First-principles data

According to DFT-r2SCAN, TlGd₂EuN (space group P4/mmm) has a largest atomic moment of 7.03 μB, a magnetisation of 0.00 T, a size of the spin polarisation at Fermi level of 0.0 % and a lead of parallel spins over the best other order of -5.5 meV per magnetic atom.
According to DFT-r2SCAN, CaUF5 (space group P4/mmm) has a largest atomic moment of 2.61 μB, a magnetisation of 0.00 T and a lead of parallel spins over the best other order of -12.7 meV per magnetic atom.
At the r²SCAN+U level, trivanadium pentoxide (space group Cmc2₁) shows a largest atomic moment of 1.45 μB, a magnetisation of 0.65 T and a lead of parallel spins over the best other order of 1.7 meV per magnetic atom. Measurements on V3O5 (P2/c) find an ordered moment of 1.05 μB (for V, 1.5 K, neutron powder diffraction).
According to r²SCAN+rVV10, GdNa₃I₆ (space group C2) (remark: the magnetic order is undecided) has a largest atomic moment of 7.01 μB, a magnetisation of 0.22 T and a lead of parallel spins over the best other order of 0.0 meV per magnetic atom.
At the DFT-r2SCAN level, La₃SiBi₂ (space group Cmcm) shows a largest atomic moment of 0.13 μB, a magnetisation of 0.03 T, a size of the spin polarisation at Fermi level of 4 % and a lead of parallel spins over the best other order of 7 meV per magnetic atom.
At the r²SCAN+rVV10 level, MnLiP (space group P4/nmm) shows a largest atomic moment of 3.80 μB, a magnetisation of 0.00 T and a lead of parallel spins over the best other order of -540 meV per magnetic atom.
At the DFT-r2SCAN level, NiCo₇ (space group P6̄m2) shows a largest atomic moment of 1.93 μB, a magnetisation of 1.80 T, a size of the spin polarisation at Fermi level of 66 % and a lead of parallel spins over the best other order of 141 meV per magnetic atom.
According to r²SCAN+rVV10, UAsN (space group P4/nmm) (remark: the magnetic order is undecided) has a largest atomic moment of 1.42 μB, a magnetisation of 0.38 T, a size of the spin polarisation at Fermi level of 83 % and a lead of parallel spins over the best other order of 0.0 meV per magnetic atom.
At the DFT-r2SCAN level, Cu₂PO₄ (space group C2/c) shows a largest atomic moment of 0.64 μB, a magnetisation of 0.00 T and a lead of parallel spins over the best other order of -1 meV per magnetic atom.
At the DFT-r2SCAN level, ZnPdEu (space group Pnma) shows a largest atomic moment of 6.79 μB, a magnetisation of 1.32 T, a size of the spin polarisation at Fermi level of 42 % and a lead of parallel spins over the best other order of 9 meV per magnetic atom.
At the r²SCAN+U level, VZnO₃ (space group Cmcm) (remark: the magnetic order is undecided) shows a largest atomic moment of 0.73 μB, a magnetisation of 0.17 T and a lead of parallel spins over the best other order of 0.0 meV per magnetic atom.
According to DFT-PBE, diiron carbide (space group Pnnm) has a largest atomic moment of 1.57 μB, a magnetisation of 1.32 T, a size of the spin polarisation at Fermi level of 53 % and a lead of parallel spins over the best other order of 89 meV per magnetic atom. Experiment gives Fe2C (ε) a saturation moment per atom of 1.15 μB.